CuBC$_{4}$N$_{4}$ (P$\bar{4}$3m), (001)-plane biaxial strain: -2.4% by GW (G0W0 from r2SCAN) -> calculated direct gap E$_{g}$,dir 5.227 eV
BaMgCu2Al2 (P-3m1) by PET-MAD-S 1.6 (machine-learned potential) -> elastic stiffness c44 21.24 GPa, Poisson's ratio (Voigt–Reuss–Hill average) 0.258, polycrystalline longitudinal elastic wave velocity v$_{l}$ 4.692 km s⁻¹, transverse sound velocity v$_{t}$ of the polycrystalline aggregate 2.679 km s⁻¹, elastic Debye temperature θ$_{D}$ 319.4 K
FeCo$_{2}$Ga$_{3}$ (P4/mmm) by DFT (PBEsol) -> net spin moment 0.03 μB per atom
SrMgZnSi$_{2}$ (I$\bar{4}$m2) by hybrid DFT (HSE06) (remark: without LO-TO splitting) -> maximum zone-center phonon frequency (no LO-TO splitting) 406 cm⁻¹
B1 PbS by rVV10 -> mean atomic volume 27.4 Å³ per atom; vs measured: volume 25.86 Å³/atom (120 K, diffraction)
Fr$_{2}$CuBr$_{5}$ (P4/mmm) by DFT (r2SCAN) -> lowest ω$_{opt}$(Γ) (< 0 if imaginary) 34.83 cm⁻¹
InGaSb$_{2}$ (Cm) by MACE-MPA-0 (machine-learned potential) -> bulk modulus K 44 GPa
KAg2PO3S (Cm) by DFT (PBEsol) (remark: doubtful) -> direction-averaged hole mass m$_{h}$ (harmonic mean) 1.566 mₑ
V2O5 (P-1), at 3 GPa by DFT (PBEsol) -> highest zone-center phonon frequency of the computed cell 988.4 cm⁻¹
Ta$_{7}$WN$_{8}$ (P$\bar{3}$m1) by MACE-MPA-0 (machine-learned potential) -> elastic Debye temperature θ$_{D}$ 500.8 K
CdHg2Zn2Te5 (R3m) by DFT (LDA) -> ΔE$_{f}$ -0.26 eV/atom
tetragonal LaVO4 (I41/amd) by DFT (PBEsol) -> highest zone-center phonon frequency of the computed cell 872.0 cm⁻¹
Cu$_{2}$HgTiS$_{4}$ (I$\bar{4}$2m) by DFT (r2SCAN) -> ΔE$_{f}$ -0.74 eV/atom
Mg$_{2}$Cd$_{2}$ZnSe$_{5}$ (Imm2) by DFT (PBEsol) -> bulk modulus K 52 GPa
CaLa$_{2}$SnO$_{6}$ (R3) by DFT (LDA) -> conduction-band effective mass 0.66 mₑ
InB$_{2}$P$_{2}$Sb (P3m1) by DFT (r2SCAN) -> N(E) within ~0.2 eV of E$_{F}$ 0.090 states/eV per atom